Simulation summary

crystal  space group  system  method  remark  result  expt.
CuSiSb₂  P4/mmm  at 2 GPa  DFT-PBEsol  doubtful  average Fermi velocity 10.13 10⁵ m/s  -
Ge₂ZrHfO₆  Pmm2  -  DFT-PBE  -  calculated min. direct gap 1.917 eV  -
cadmium zinc chloride (CdZnCl₄)  C2/m  -  optB88-vdW  -  calculated min. direct gap 3.918 eV  -
tantalum(V) oxide  C2/m  -  SevenNet-l3i5 (machine-learned potential)  -  cell volume per atom 13.8 A^3/atom  Ta2O5 (Pmmm): volume 12.73 Å³/atom (diffraction)
PtLiSi  F-43m  +2% biaxial strain in the (001) plane  MACE-MPA-0 (machine-learned potential)  -  softest optical mode frequency at q = 0 (negative if unstable) 227.2 cm-1  -
Sb4S3Te3  C2/m  -0.75% biaxial strain in the (100) plane  MACE-MPA-0+D3(BJ) (machine-learned potential)  -  elastic strain energy 0.576 meV/atom; ⟨σ∥⟩ (tension positive) -0.436 GPa  -
potassium lanthanum zirconium oxide (KLaZr₂O₆)  Pmm2  at 8 GPa  DFT-PBEsol  -  a-axis lattice constant 4.019 angstrom; cell parameter along the b axis 8.188 angstrom; unit-cell edge length c 4.030 angstrom; mass density 5.715 g/cm3; mean nearest-neighbour (NN) spacing 2.161 angstrom; shortest K nearest-neighbour distance 2.816 angstrom  -
gadolinium(III) chloride  P6₃/m  +2% uniaxial strain along [0001], other dimensions held  DFT (LDA)  -  largest on-site spin moment 6.934 Bohr magnetons  -
HfVCSi  R3m  -  SevenNet-l3i5 (machine-learned potential)  doubtful: it relaxed to a cell whose proportions differ from the given one's by over 8%  cell volume per atom 13.5 A^3/atom  -
manganese ruthenium nickel germanide (MnRuNiGe)  F4̄3m  -  DFT-PBEsol  -  cell volume per atom 12.6 A^3/atom  -
LiHgAs₃O₆  R3  -  DFT-PBEsol  -  Debye temperature derived from elastic moduli 201.8 K  -
potassium scandium silver oxide (KScAg₄O₄)  I4̄m2  -  DFT-PBEsol  -  electron effective mass 0.29 m0  -
barium strontium titanium oxide (Ba₂SrTi₃O₉)  P3̄m1  -  MACE-MPA-0+D3(BJ) (machine-learned potential)  -  heat of formation -3.34 eV/atom  -
mercury gallium sulfide  Ama2  +2.4% biaxial strain in the (001) plane, other dimensions held  PBE+D4  -  calculated min. direct gap 0.687 eV  unstrained HgGa2S4 (I-4): smallest direct gap 2.85 eV (single crystal, 300 K, approximate, onset of direct transitions, Schottky barrier photosensitivity spectrum)
bismuth monotelluride  R3̄m  +1.5% biaxial strain in the (0001) plane  PET-MAD-S 1.6 (machine-learned potential)  doubtful: it relaxed to a cell whose proportions differ from the given one's by over 8%  elastic strain energy 1.296 meV/atom; ⟨σ∥⟩ (tension positive) 0.358 GPa  -
Ir3Ge7-type trimolybdenum heptaantimonide  -  at 3 GPa  DFT (r2SCAN)  doubtful  average DOS within approximately ±0.4 eV of the Fermi level 0.687 states/eV per atom  -
indium(III) arsenide  -  +2.4% biaxial strain in the (111) plane, other dimensions held  GFN1-xTB (tight binding)  -  softest optical mode frequency at q = 0 (negative if unstable) 208.1 cm-1  -
magnesium cadmium zinc oxide (Mg₆CdZnO₈)  P4/mmm  -2% uniaxial strain along [001]  DFT-PBEsol  -  calculated band gap Eg 1.46 eV  -
Ru₄Ge₃Si  R3  -  DFT-PBE  -  a-axis lattice constant 6.899 angstrom; unit-cell edge length c 8.330 angstrom; mass density 9.435 g/cm3; mean nearest-neighbour (NN) spacing 2.442 angstrom; shortest Si nearest-neighbour distance 2.418 angstrom; longest center-to-vertex distance in the Si coordination polyhedron 2.439 angstrom  -
strontium zirconium osmium oxide (Sr₃ZrOsO₇)  I4mm  -  optB88-vdW  -  average DOS within approximately ±0.4 eV of the Fermi level 0.281 states/eV per atom; spin polarisation in the vicinity of the Fermi level -0.04 %  -
1T-HfS2  P-3m1  -  PBE+D3(BJ)  -  cell volume per atom 21.5 A^3/atom  -
lead tin hafnium oxide (Pb₂SnHfO₆)  R3m  -  SevenNet-0 (machine-learned potential)  -  ΔE (vs. P4/mmm phase) -30.54 meV/atom  -
delta3-molybdenum mononitride  -  +2% biaxial strain in the (0001) plane  DFT-PBEsol  -  a-axis lattice constant 5.794 angstrom; unit-cell edge length c 5.547 angstrom; mass density 9.060 g/cm3; mean nearest-neighbour (NN) spacing 2.138 angstrom; shortest Mo nearest-neighbour distance 2.125 angstrom; longest center-to-vertex distance in the Mo coordination polyhedron 2.215 angstrom  unstrained MoN (hexagonal): density 9.2 g/cm³ (298 K); unstrained MoN (hexagonal, P63mc): a = 5.725, c = 5.608 Å (superstructure cell with doubled axes)
tantalum monoarsenide  Fm3̄m  -  WC  -  cell volume per atom 17.8 A^3/atom  -